Simulation summary

In the lab, LiBr (Fm-3m) shows a = 5.501 Å (300 K) and a density of 3464 kg/m³ (298 K). According to GGA-PBEsol, rock-salt lithium bromide (Fm-3m, #225) has an a of 5.411 angstrom, a volumetric mass density of 3.641 g cm⁻³ and an average nearest-neighbor distance of 2.705 angstrom.
According to PET-OMat-S (machine-learned potential), K5LiSe3 (P-62m, #189) has an elastic stiffness constant C11 of 27.58 GPa, an elastic stiffness constant C12 of 20.52 GPa, an elastic stiffness constant C13 of 0.59 GPa, an elastic stiffness constant C33 of 22.83 GPa and an elastic stiffness constant C44 of -1.68 GPa.
According to r²SCAN+rVV10, WMo3Se2Te6 (P3m1, #156) (-2.4% biaxial strain in the (0001) plane) has a calculated minimum direct band gap of 0.636 eV.
At the GGA-PBEsol level, CoZnO2 (Cm, #8) shows a mean distance d_avg of the 4 nearest atoms from the Co site of 1.944 angstrom.
At the GGA-PBE level, AlB2P2Sb (P3m1, #156) (at 10 GPa) shows a lowest zone-centre optic mode frequency (negative when imaginary) of 85.03 cm-1.
According to LDA, Pb3CdS4 (R-3m, #166) (+2% biaxial strain in the (0001) plane) has a hole effective mass (harmonic mean over directions) of 0.220 m_0, an energy relative to the unstrained structure of 5.568 meV/atom and an average in-plane normal stress (+ tensile, − compressive) of 1.890 GPa.
At the B3LYP level, HfTi2SiO8 (Pmmm) (at 7.5 GPa) shows a calculated minimum direct band gap of 3.178 eV.
At the GGA-PBE level, InAlP2 (P-4m2, #115) shows an a of 4.044 angstrom, a c-axis length of 5.734 angstrom, a volumetric mass density of 3.608 g cm⁻³ and an average nearest-neighbor distance of 2.443 angstrom.
Experimentally, SiO2 (P42/mnm) has an optical gap of 8.75 eV (single crystal, 290 K, optical absorption threshold). According to GGA-PBEsol, SiO2 (Ima2) has a calculated minimum direct band gap of 5.950 eV.
At the TPSS level, AgCuSn2 (P-6m2, #187) shows an average DOS within approximately ±0.2 eV of the Fermi level of 0.381 states/eV per atom.
According to PBE+D3(BJ), HgZnS2 (P3m1, #156) (+1% biaxial strain in the (10-10) plane, other dimensions held) has a lowest zone-centre optic mode frequency (negative when imaginary) of 28.80 cm-1.
At the GGA-PBEsol level, CdZnS2 (P-4m2, #115) (+2% uniaxial strain along [110], other dimensions held) shows a conduction-band effective mass of 0.14 m_0.
At the SevenNet-0 (machine-learned potential) level, Ti2NF2Cl (Pmmm, #47) shows an isotropic shear modulus μ (Hill approximation) of 53.87 GPa, a VRH Young's modulus of 141.2 GPa, a ν_VRH of 0.311, a polycrystalline P-wave velocity of 7.268 km s⁻¹, an isotropic aggregate VS of 3.810 km s⁻¹ and a Debye temperature ΘD from the average sound velocity of 530.7 K.
When HFeO2 (α, goethite, Pnma) is measured, the density is 4.26 g/cm³. At the GGA-PBE level, goethite (HFeO2) (Pnma) (spins alternating (010) planes) shows a volumetric mass density of 4.198 g cm⁻³ and an average nearest-neighbor distance of 1.433 angstrom.
At the PET-OMAD-S (machine-learned potential) level, InGaBSb3 (P3m1, #156) shows an isotropic shear modulus μ (Hill approximation) of 24.79 GPa, a VRH Young's modulus of 64.59 GPa, an elastic stiffness constant C11 of 81.48 GPa, an elastic stiffness constant C12 of 35.87 GPa, an elastic stiffness constant C13 of 34.46 GPa and an elastic stiffness constant C33 of 126.7 GPa.
According to r²SCAN+D3(BJ), W2Mo2S3Te5 (Pm, #6) (-0.75% uniaxial strain along [100]) has a conduction-band effective mass of 0.68 m_0.
Experimentally, Ta2O5 (Amm2) at ambient pressure has a band gap of 4.0 eV (powder, diffuse reflectance). At the HSE06@PBE level, Ta2O5 (Pmmn) (at 6 GPa) shows a calculated minimum direct band gap of 4.544 eV.
At the GGA-PBEsol level, TiWO5 (I4mm, #107) (remark: doubtful: it includes the strain energy of another functional's geometry) shows a heat of formation of -2.4 eV/atom.
At the LDA level, CdSn2ZnO4 (P4mm, #99) shows a calculated minimum direct band gap of 0.483 eV.
At the rVV10 level, L12 Ni3Pt (Pm-3m) shows an elastic stiffness constant C44 of 115.0 GPa, a largest on-site spin moment of 0.721 μ_B, a ν_VRH of 0.309, a polycrystalline P-wave velocity of 4.995 km s⁻¹, an isotropic aggregate VS of 2.627 km s⁻¹ and a Debye temperature ΘD from the average sound velocity of 376.6 K.
According to GGA-PBE, In3V3N8 (P-6, #174) (-0.8% biaxial strain in the (0001) plane) has a strain perpendicular to the (0001) plane of 0.491 %.
According to PET-MAD-S 1.6 (machine-learned potential), YLuN2 (P4/mmm, #123) has a volume of 14 Å^3/atom.
At the EAM (force field) level, CoNi (Pm-3m, #221) shows a volume of 11 Å^3/atom.
At the LDA level, CoPS3 (C2/m) shows a volume of 16 Å^3/atom.
At the PBEsol+U level, a sheet of NiV2O6 shows a conduction-band effective mass of 1.10 m_0.
According to MACE-MPA-0 (machine-learned potential), MnFe2Co (R-3m, #166) (-1% uniaxial strain along [11-20]) has an energy relative to the unstrained structure of 0.269 meV/atom and an axial stress under uniaxial loading (tensile positive) of -0.946 GPa.
At the GGA-PBEsol level, Li4ZrS3O (Cmc2_1, #36) shows a hole effective mass (harmonic mean over directions) of 1.182 m_0.
At the MACE-MPA-0 (machine-learned potential) level, Fe2Co6NiSi3 (I4/mmm, #139) (+1% uniaxial strain along [100]) shows a volume of 11 Å^3/atom.
Experiment gives unstrained FeF2 (rutile, P42/mnm) an ordered moment of 4.05 μB (powder, for Fe, neutron diffraction). At the MS2 level, rutile iron(II) fluoride (+2% uniaxial strain along [100]) shows a largest on-site spin moment of 3.558 μ_B.
At the PET-MAD-S 1.6 (machine-learned potential) level, MgZnSe2 (P3m1, #156) (remark: without LO-TO splitting) shows a top zone-centre optical mode of 294 cm-1.
According to r²SCAN, In3GaN4 (Pm) (+1.2% shear strain between [010] and [100]) has an energy relative to the unstrained structure of 0.376 meV/atom and a stress in shear of 0.685 GPa.
At the optB88-vdW level, a freestanding sheet of tin diselenide shows an electron affinity χ of 5.5 eV.